Simulation summary

[r²SCANh] thallous chloride (Fm-3m, no. 225): calculated E_gap = 3.24 eV [observed: TlCl (Pm-3m): band gap = 3.2 eV (single crystal, luminescence excitation spectra)]
[an optimally tuned hybrid with spin-orbit coupling] thallium niobate (Ima2, no. 46): calculated E_gap = 1.78 eV
[DFT (r2SCAN)] Cs2ZnSiTe4 (I-42m, no. 121): calculated E_gap = 1.56 eV
[r²SCAN+rVV10] EuGa2Se4 (Cccm, no. 66): calculated E_gap = 0.00 eV
[DD-r²SCANH] potassium metaborate (R-3c, no. 167): calculated E_gap = 8.58 eV
[hybrid DFT (HSE06)] LaTh2PS4 (Pmc21, no. 26): calculated E_gap = 0.80 eV
[hybrid DFT (HSE06)] tetralithium orthosilicate (Cm, no. 8): calculated E_gap = 7.15 eV
[DFT (r2SCAN)] UTiO5 (C2/c, no. 15): calculated E_gap = 2.13 eV
[r²SCAN+D4] BiCuSCl2 (Cmcm): calculated E_gap = 0.79 eV [observed: band gap = 1.25 eV (orthorhombic Cmcm, powder, UV-vis-NIR diffuse reflectance)]
[hybrid DFT (HSE06)] SrCdHf2S6 (P-31m, no. 162): calculated E_gap = 2.66 eV
[DD-r²SCANH with spin-orbit coupling] RbScSiO4 (P63, no. 173): calculated E_gap = 8.00 eV
[DFT (r2SCAN)] silver bismuth telluride (Fd-3m, no. 227), ISPIN = 1: calculated E_gap = 0.18 eV [observed: AgBiTe2 (rocksalt (B1), Fm-3m): band gap = 0.3 eV]
[hybrid DFT (HSE06)] CsAu3S2 (P-3m1): calculated E_gap = 2.62 eV
[hybrid DFT (HSE06)] Rb2AgCuBr6 (I4/mmm, no. 139): calculated E_gap = 0.00 eV
[an optimally tuned hybrid with spin-orbit coupling] Cs2HfF6 (Fm-3m): calculated E_gap = 12.43 eV
[DFT (r2SCAN)] LaAuO2 (Pbcm): calculated E_gap = 0.50 eV
[hybrid DFT (HSE06)] YbHf2O4S (Cmcm, no. 63): calculated E_gap = 1.64 eV
[hybrid DFT (HSE06)] aluminum oxide hydroxide (Cmc21, no. 36): calculated E_gap = 7.24 eV
[r²SCAN+U] MgCd2Fe3O8 (C2/m, no. 12): calculated E_gap = 0.17 eV
[hybrid DFT (HSE06)] uranyl selenite (P21/m, no. 11): calculated E_gap = 4.13 eV
[r²SCAN+D4] P3O5F3 (Cm): calculated E_gap = 6.47 eV
[DFT (r2SCAN)] spinel cadmium manganite: calculated E_gap = 1.24 eV
[DFT-PBE] magnesium scandium sulfide (Fd-3m, no. 227), ISPIN = 1: calculated E_gap = 1.58 eV [observed: MgSc2S4 (Fd-3m): band gap = 3.0 eV (powder, 300 K, optical)]
[GW (G₀W₀@r²SCAN)] Al2SiCN2 (P63mc, no. 186): calculated E_gap = 5.09 eV
[DFT (r2SCAN)] Mn2FeTaO6 (R3, no. 146): calculated E_gap = 1.16 eV
[hybrid DFT (HSE06)] CuGaSi2As4 (I-42m): calculated E_gap = 0.60 eV
[r²SCAN+rVV10] Ca3C3Cl2 (C2/m, no. 12): calculated E_gap = 1.47 eV
[hybrid DFT (HSE06)] Rb3(BF4)(BH4)2 (Imm2, no. 44): calculated E_gap = 7.50 eV
[r²SCAN+rVV10] Ca2AsN3 (C2/m, no. 12): calculated E_gap = 0.91 eV
[DFT (r2SCAN)] Gd2GaGe2 (P4/mbm, no. 127): calculated E_gap = 0.00 eV
[DFT (r2SCAN)] HgHf(BO3)2 (R-3, no. 148): calculated E_gap = 2.88 eV
[hybrid DFT (HSE06)] Ga2HfCl6 (Fm-3m, no. 225): calculated E_gap = 4.77 eV